| Crystal | Space group | Case | Functional | Volume [Å³ per atom] | experimental value |
|---|---|---|---|---|---|
| Ti3NbIn2 | P4/mmm | at 10 GPa | PET-OMat-S (machine-learned potential) | 17.4 | - |
| cadmium sulfide | No. 136 | - | Stillinger-Weber (force field) | 27.3 | CdS (F-43m): volume 24.81 Å³/atom (diffraction) |